Computed values

Formula, Space group, System, Theory, Remark, Result, experimental value
SbB₅N₆, P6̄m2, -, PET-OMat-S (machine-learned potential), doubtful: it includes the strain energy of another functional's geometry, E_f 0.66 eV per atom, -
CuCdMnF₆, P3̄1c, -, PBE+U, -, V/N 13.8 Å^3/atom, -
VN, P6₃mc, pressurized to 9 GPa, LDA, doubtful: it includes the strain energy of another functional's geometry, enthalpy relative to the rock-salt phase 390.5 meV atom⁻¹, -
NbW3S8, P-6m2, -3% biaxial strain in the (0001) plane, PBE+D3(BJ), -, lattice constant a 3.092 Å; cell parameter along the c axis 24.30 Å; D_calc 7.432 g/cm^3; mean NN distance 2.402 Å; shortest center-to-vertex distance in the Nb coordination polyhedron 2.425 Å; largest Nb–ligand distance in the first coordination shell 2.425 Å, -
monoclinic LaNbO₄, -, biaxially strained by +3% in the (001) plane, CHGNet 0.3.0 (machine-learned potential), -, V/N 14.6 Å^3/atom, unstrained LaNbO4 (C2/c): volume = 13.95 Å³/atom (diffraction)
Al5PAs2Sb2, Cm, "+2.4% uniaxial strain along [001], other dimensions held", PBE+D3(BJ), doubtful, hole conductivity effective mass (directional harmonic mean) 0.338 m₀, -
ZrS2, -, "sheet, +0.75% uniaxial strain along a shortest lattice vector", PET-OMAD-S+D3(BJ) (machine-learned potential), -, lowest zone-center optical phonon frequency (negative if imaginary) 153.6 cm⁻¹, -
Li3Cu, Pm-3m, -, r²SCAN, doubtful, avg. Fermi velocity v_F 6.892 10⁵ m/s, -
WMo3S8, P-6m2, +1% biaxial strain in the (0001) plane, HSE06@PBE, -, calculated energy gap 1.24 eV, -
NiCu₂Al, F4̄3m, pressurized to 1.5 GPa, GGA-PBEsol, -, V/N 11.5 Å^3/atom, -
SiSn, P3m1, biaxially strained by -2% in the (112̄0) plane, GFN1-xTB (tight binding), -, strain-induced change in total energy 5.824 meV atom⁻¹; average in-plane stress (tensile positive) -1.677 GPa, -
AuZnAl, F-43m, on the lattice of PtZnAl, GGA-PBE, without LO-TO splitting, highest-frequency Γ mode without LO–TO splitting 254 cm⁻¹, -
Sr3VMoO7, I4mm, -, MACE-MPA-0 (machine-learned potential), -, lowest zone-center optical phonon frequency (negative if imaginary) 64.74 cm⁻¹, -
ZrSi₂O₆, C222, biaxially strained by +1.5% in the (010) plane, GGA-PBE, -, lattice constant a 5.290 Å; b-axis lattice constant 9.787 Å; cell parameter along the c axis 6.131 Å; D_calc 2.546 g/cm^3; mean NN distance 1.672 Å; shortest center-to-vertex distance in the O coordination polyhedron 1.635 Å, -
PtIn2, Fm-3m, -, GGA-PBEsol, -, density of states within about 0.2 eV of the Fermi energy 0.384 states/eV per atom; avg. Fermi velocity v_F 11.27 10⁵ m/s; shear modulus (VRH average) 30.43 GPa; isotropic Young's modulus in the Voigt–Reuss–Hill (VRH) scheme 83.50 GPa; elastic stiffness constant C11 146.0 GPa; elastic stiffness constant C12 89.98 GPa, -
GaAlPSb, Pmm2, biaxially strained by -2% in the (010) plane, WC, -, calculated minimum vertical band gap 0.293 eV, -
Cu2InGaO4, C2/m, at 2.5 GPa, MACE-MPA-0 (machine-learned potential), -, V/N 12.7 Å^3/atom, -
ScTaO₄, Cmc2₁, pressurized to 10 GPa, GGA-PBEsol, -, largest O–ligand distance in the first coordination shell 2.160 Å; volume change -8.259 %, -
NiCuAl, I4mm, biaxially strained by -1% in the (100) plane, GGA-PBEsol, doubtful, average in-plane stress (tensile positive) 0.050 GPa, -
W₃MoS₆Se₂, Imm2, biaxially strained by -2% in the (010) plane, GFN1-xTB (tight binding), -, electron effective mass m* 1.12 m₀, -
Mg₄Zn₃O₇, Imm2, -, AM05, -, hole conductivity effective mass (directional harmonic mean) 2.268 m₀, -
RuTiAl₂, Fm3̄m, cell parameters taken from RuNiAl₂, GGA-PBEsol, -, mean NN distance 2.529 Å; average Ti-site bond length (8 nearest neighbors) 2.529 Å, -
Cu₂TlSe₂, I4/mmm, uniaxial strain ε = +1.5% along [100], GGA-PBEsol, -, V/N 20.3 Å^3/atom, -
Pb₂Zr₂Se₃Te₃, Amm2, -, r²SCAN, doubtful: it includes the strain energy of another functional's geometry, E_f -0.85 eV per atom, -
Na₂Sr₂CS, P6̄, -, SevenNet-l3i5+D3(BJ) (machine-learned potential), without LO-TO splitting, highest-frequency Γ mode without LO–TO splitting 383 cm⁻¹, -
Ge3N4, P31c, +3% biaxial strain in the (11-20) plane, HSE06@PBE, -, calculated minimum vertical band gap 3.332 eV, -
Pb₃Hf₂SnO₉, P4mm, -, HSE03, -, calculated energy gap 3.35 eV, -
Sn4SSe2Te, Pm, on the lattice of Ge4SSe2Te, optB88-vdW, doubtful, density of states within about 0.2 eV of the Fermi energy 0.036 states/eV per atom, -
Li₂Al₂SiGe₃O₁₂, P1, uniaxial strain ε = +1.6% along [100], rSCAN, -, electron effective mass m* 0.45 m₀, -
GeSi₃, Cm, uniaxial strain ε = +2% along [001], GGA-PBE, -, V/N 23.2 Å^3/atom, -
Zr2VN, P63/mmc, -, GGA-PBE, doubtful: it includes the strain energy of another functional's geometry, E_f -0.65 eV per atom, -
SnGe, I4̄m2, uniaxial strain ε = +3.6% along [110], GGA-PBEsol, -, density of states within about 0.2 eV of the Fermi energy 0.447 states/eV per atom; avg. Fermi velocity v_F 12.51 10⁵ m/s; σ_uniaxial (tensile > 0) 3.272 GPa, -